First-principles data

Nb2TiC3(010) slab (C2/m, monoclinic), 4.7-Å-thick slab
functional: hybrid DFT (HSE06)
computed E_gap: 0.00 eV

La3Al2Sn2(100) slab (Immm, orthorhombic), 6.6-Å-thick slab
functional: DFT (PBEsol)
computed E_gap: 0.00 eV

ScPd4Ga2Al(10-10) slab (R-3m, rhombohedral), 3.8-Å-thick slab
functional: HSE12
computed E_gap: 0.00 eV

BaMgS2, slab model of the (001) surface, around 9 Å in thickness, indices relative to the ordered structure's axes
functional: WC
computed E_gap: 2.10 eV

double perovskite La2ZnIrO6(010) slab, 8.6-Å-thick slab
functional: hybrid DFT (HSE06)
computed E_gap: 1.56 eV

LaPdNiSb2 (P4/nmm), (100) surface, 9.1 Å film
functional: BEEF-vdW
computed E_gap: 0.00 eV

Ti5Au2Al (I4/mmm, tetragonal)
functional: HSEsol
computed E_gap: 0.00 eV

TiRhCu2 (I4/mmm), (100) surface, 7.1 Å film
functional: hybrid DFT (HSE06)
computed E_gap: 0.00 eV

Sb2SeTe2 (P2/m, monoclinic), 2D form, 1L nanosheet
functional: HSE12
computed E_gap: 1.05 eV
expt.: bulk Sb2SeTe2 (alloy, R-3m): band gap = 0.38 eV (4.2 K, infrared transmission)

BaSrZnBi2 (Cmc21)
functional: HSEsol
computed E_gap: 0.39 eV

CaBe2N2 (I4/mcm, tetragonal)
functional: DFT (r2SCAN)
computed E_gap: 2.91 eV

MgAgBi, slab model of the (110) surface, ~12 Å thick, outermost Ag replaced by Au
functional: BEEF-vdW
computed E_gap: 0.00 eV